r²SCAN predicts that orthorhombic Nb$_{3}$N$_{2}$ [Immm] has a total magnetic moment per atom of 0.00 Bohr magnetons per atom.
r2SCAN+U predicts that brannerite-type ZnV$_{2}$O$_{6}$ (remark: without LO-TO splitting) has a highest-frequency Γ mode without LO–TO splitting of 947 cm^-1. Experiment gives ZnV2O6 (C2/m) a highest zone-centre phonon of 914 cm⁻¹ (powder, Raman).
r²SCAN predicts that tetragonal La$_{4}$Ni$_{3}$O$_{10}$ has an incompressibility of 183 GPa. In the lab, La4Ni3O10 (monoclinic trilayer Ruddlesden-Popper, P21/c) shows a bulk modulus of 188 GPa (powder, 300 K, high-pressure synchrotron XRD).
r2SCAN+rVV10 predicts that cubic ordered Mg$_{0.75}$Zn$_{0.25}$Te [P$\bar{4}$3m] has a formation enthalpy of -0.89 eV per atom.
r2SCAN+rVV10 predicts that defect chalcopyrite HgGa$_{2}$Te$_{4}$ has a formation enthalpy of -0.35 eV per atom.
r²SCAN gives the (11$\bar{2}$2) trigonal SrRu$_{2}$O$_{6}$ surface [P$\bar{3}$1m] a surface energy of 0.90 J/m².
r2SCAN+rVV10 predicts that monoclinic Lu$_{4}$Al$_{2}$O$_{9}$ [P2$_{1}$/c] has an incompressibility of 154 GPa.
r2SCAN+rVV10 gives Rb2HgGeTe4 [I-42m] an incompressibility of 21 GPa.
r2SCAN+rVV10 gives the (001) tetragonal RbLiZnS$_{2}$ surface [I$\bar{4}$m2] an ionization potential of 2.76 eV.
r²SCAN predicts that triclinic Na$_{3}$Nb$_{4}$O$_{12}$ [P1] (remark: without LO-TO splitting) has a highest-frequency Γ mode without LO–TO splitting of 946 cm^-1.
r2SCAN+rVV10 predicts that NaAc3Se4 [Pm-3m] has a calculated E$_{gap}$ of 0.00 eV.
PBEsol, on the structure from r2SCANh gives wurtsalt ZnZrN2 [P3m1] a PBEsol high-frequency dielectric constant of 8.93.
strained cells' stresses (r2SCAN+rVV10) predicts that CdSbP [C2] (temperature: 600, bands: hse06, carriers: electrons, doping: 19) has an input longitudinal modulus for the AMSET calculation of 70 GPa.
r2SCAN+rVV10 predicts that tetragonal In$_{4}$As$_{3}$Te [I$\bar{4}$2m] has a modulus of rigidity of 9 GPa and a Young's modulus E of 26 GPa.
HSE gives orthorhombic YAl$_{2}$N$_{3}$ [Cmc2$_{1}$] a largest eigenvalue of the HSE06 κ$_{l}$ tensor at 300 K of 21.97 W m⁻¹ K⁻¹.
r²SCAN predicts that the (100) tetragonal MnPd$_{2}$Ag surface [I4/mmm] has a surface energy of 1.43 J/m².